Q: What does DFT (PBEsol) give for orthorhombic Mg2Cd4S5Se [Pmm2, No. 25]?
A: The average volume per atom is 19.5 Å³ per atom.

Q: What does r2SCAN meta-GGA give for orthorhombic Co4SiGe [Imma, No. 74]?
A: The average volume per atom is 11.7 Å³ per atom.

Q: What does HSE06 hybrid DFT give for orthorhombic V6Pd2CuAu [Amm2, No. 38]?
A: The average volume per atom is 13.7 Å³ per atom.

Q: What does BEEF-vdW give for tetragonal Y3Ag2Al [P4/mmm, No. 123]?
A: The average volume per atom is 24.2 Å³ per atom.

Task: estimate the r2SCAN+SOC result for orthorhombic MgHgTe2 [Pmn2_1, No. 31].
Answer: average volume per atom 34.4 Å³ per atom

Q: What does HSE06 hybrid DFT give for IrZn2Ge [P63/mmc]?
A: The average volume per atom is 15.5 Å³ per atom.

Q: What does r2SCAN meta-GGA give for KMg4SbBi2 [P4/mmm]?
A: The average volume per atom is 31.5 Å³ per atom.

Task: estimate the r2SCAN+D3(BJ) result for tetragonal KRbAl2O4 [I-4, No. 82].
Answer: average volume per atom 14.7 Å³ per atom

Task: estimate the DFT-LDA result for tetragonal RhPtRuAl3 [P4mm, No. 99].
Answer: average volume per atom 13.2 Å³ per atom

Task: estimate the r2SCAN+D3(BJ) result for B19 NbPt (+0.8% uniaxial strain along [001]).
Answer: average volume per atom 16.0 Å³ per atom

As measured, AlSb (F-43m) has a volume of 28.86 Å³/atom (diffraction).
Task: estimate the DFT (PBEsol) result for wurtzite AlSb [P6_3mc, No. 186].
Answer: average volume per atom 29.2 Å³ per atom

Experiment gives BN (F-43m) a volume of 5.91 Å³/atom (diffraction).
Q: What does r2SCAN meta-GGA give for w-BN [P6_3mc, No. 186]?
A: The average volume per atom is 5.9 Å³ per atom.

Experiment gives Ti (P63/mmc) a volume of 17.66 Å³/atom (diffraction).
Q: What does r2SCAN meta-GGA give for alpha-Ti [P63/mmc]?
A: The average volume per atom is 17.3 Å³ per atom.

Q: What does DFT (PBEsol) give for tetragonal LaIrAs [I4_1md, No. 109] (-2% biaxial strain in the (100) plane)?
A: The average volume per atom is 21.2 Å³ per atom.

Q: What does DFT (PBEsol) give for Sc6NiRu2Ir3 [C2/m] (+1% uniaxial strain along [010])?
A: The average volume per atom is 16.0 Å³ per atom.

Task: estimate the PET-OMAD-S+D3(BJ) (machine-learned potential) result for NaCa2AsO [P4/mmm].
Answer: average volume per atom 18.2 Å³ per atom